Computed values

Crystal, Space group, Method, Result, observed
ErNiB2, "Pnma, #62", DFT (PBE), bulk modulus K 154 GPa, -
PaGe2Si, "P4/mmm, #123", r2SCAN meta-GGA, average volume per atom 18.6 A^3/atom, -
NbMnGe, P-62m, DFT (PBE), average volume per atom 14.9 A^3/atom, volume = 14.94 Å³/atom (diffraction)
sodium ferrite, "P3_121, #152", DFT (PBE), formation energy from the elements -1.49 eV atom⁻¹, "NaFeO2 (orthorhombic, Pna21): formation enthalpy = -698.3 kJ/mol (298 K)"
Cs2Mg(TeO3)2, "R-3m, #166", r2SCAN meta-GGA, formation energy from the elements -1.71 eV atom⁻¹, -
CaPd3V4O12, "Im-3, #204", r2SCAN meta-GGA, calculated density 6.22 g/cm^3; energy above the lowest-energy combination of other phases 144 meV per atom; atomisation energy per atom 5.41 eV atom⁻¹; electronic density of states at the Fermi level N(EF) 0.36 per eV per atom, -
Ru2AlB2, Cmmm, DFT (PBE), average volume per atom 10.7 A^3/atom, -
Th3MnBi4N2, "P4/nmm, #129", r2SCAN meta-GGA, net spin moment 0.00 μB per atom, -